HgGaAlSe$_4$ in I$\bar{4}$, no. 82
functional: r2SCAN+rVV10
remark: without LO-TO splitting
highest zone-center phonon frequency: 369 cm-1

Cs$_4$ZnGe$_3$Cl$_{12}$ in R3m, no. 160
functional: r2SCAN+rVV10
remark: without LO-TO splitting
highest zone-center phonon frequency: 302 cm-1

CsSbO3 in R-3
functional: r2SCAN
remark: without LO-TO splitting
highest zone-center phonon frequency: 656 cm-1

NaAsS$_2$ in Fdd2, no. 43
functional: PBEsol
remark: without LO-TO splitting
highest zone-center phonon frequency: 335 cm-1

CsGaSe3 in P21/c
functional: r2SCAN+rVV10
remark: without LO-TO splitting
highest zone-center phonon frequency: 276 cm-1

Dy2Ti2O7 in Fd-3m
functional: r2SCAN
remark: without LO-TO splitting
highest zone-center phonon frequency: 786 cm-1

TlAsTe$_2$ in Cc, no. 9
functional: r2SCAN
remark: without LO-TO splitting
highest zone-center phonon frequency: 213 cm-1

PbFCl-type PbIF
functional: r2SCAN+rVV10
remark: without LO-TO splitting
highest zone-center phonon frequency: 271 cm-1

Ra$_2$LaI$_2$Br$_5$ in P2$_1$/m, no. 11
functional: r2SCAN+rVV10
remark: without LO-TO splitting
highest zone-center phonon frequency: 152 cm-1

Na3CaW4O7N5 in P1
functional: r2SCAN
remark: without LO-TO splitting
highest zone-center phonon frequency: 1073 cm-1

MoO$_2$Cl$_2$·H$_2$O in Pmn2$_1$, no. 31
functional: r2SCAN+rVV10
remark: without LO-TO splitting
highest zone-center phonon frequency: 3716 cm-1

matlockite-type BiOI
functional: r2SCAN+D4
remark: without LO-TO splitting
highest zone-center phonon frequency: 449 cm-1

CsCdAsO$_4$ in Cc, no. 9
functional: r2SCAN
remark: without LO-TO splitting
highest zone-center phonon frequency: 898 cm-1

RbN$_3$ in C2/m, no. 12
functional: r2SCAN+rVV10
remark: without LO-TO splitting
highest zone-center phonon frequency: 2116 cm-1
experimental value: RbN3 (I4/mcm): highest zone-centre phonon = 2008 cm⁻¹ (infrared)

NaHfF$_5$ in R$\bar{3}$, no. 148
functional: r2SCAN
remark: without LO-TO splitting
highest zone-center phonon frequency: 605 cm-1

CaBeB$_2$O$_5$ in I$\bar{4}$, no. 82
functional: r2SCAN
remark: without LO-TO splitting
highest zone-center phonon frequency: 1429 cm-1

reedmergnerite (NaSi$_3$BO$_8$)
functional: r2SCAN+rVV10
remark: without LO-TO splitting
highest zone-center phonon frequency: 1178 cm-1

NaBaP in P6$_3$/mmc, no. 194
functional: r2SCAN+rVV10
remark: without LO-TO splitting
highest zone-center phonon frequency: 261 cm-1

Rb$_3$AsO$_4$ in Pnma, no. 62
functional: r2SCAN+rVV10
remark: without LO-TO splitting
highest zone-center phonon frequency: 825 cm-1

NaTlIn$_2$Se$_4$ in I422, no. 97
functional: r2SCAN+rVV10
remark: without LO-TO splitting
highest zone-center phonon frequency: 238 cm-1

β-Y$_2$Si$_2$O$_7$ in C2/m, no. 12
functional: r2SCAN
remark: without LO-TO splitting
highest zone-center phonon frequency: 1081 cm-1

Ra$_4$PtSe$_3$ in Pm$\bar{3}$m, no. 221
functional: r2SCAN+rVV10
remark: without LO-TO splitting
highest zone-center phonon frequency: 117 cm-1

KBF$_4$ in Cmcm, no. 63
functional: r2SCAN+rVV10
remark: without LO-TO splitting
highest zone-center phonon frequency: 1091 cm-1

Sr2TiGeO6 in P4/mmm
functional: r2SCAN
remark: without LO-TO splitting
highest zone-center phonon frequency: 754 cm-1

CsCuZnS$_2$ in I$\bar{4}$m2, no. 119
functional: r2SCAN+rVV10
remark: without LO-TO splitting
highest zone-center phonon frequency: 295 cm-1

Sr$_2$Ta$_2$O$_7$ in Cmc2$_1$, no. 36
functional: r2SCAN
remark: without LO-TO splitting
highest zone-center phonon frequency: 877 cm-1

RbLiHfF$_6$ in Pnma, no. 62
functional: r2SCAN
remark: without LO-TO splitting
highest zone-center phonon frequency: 611 cm-1

cubic CsSnCl3 in Pm-3m
functional: r2SCAN
remark: without LO-TO splitting
highest zone-center phonon frequency: 74 cm-1

BiGaO$_3$ in R3c, no. 161
functional: HSE06
remark: without LO-TO splitting
highest zone-center phonon frequency: 703 cm-1

Na$_2$BeF$_4$ in Fddd, no. 70
functional: r2SCAN
remark: without LO-TO splitting
highest zone-center phonon frequency: 852 cm-1

KBi(CO$_3$)$_2$ in C2/c, no. 15
functional: HSE06
remark: without LO-TO splitting
highest zone-center phonon frequency: 1526 cm-1

NaAuO$_2$ in C2/m, no. 12
functional: HSE06
remark: without LO-TO splitting
highest zone-center phonon frequency: 604 cm-1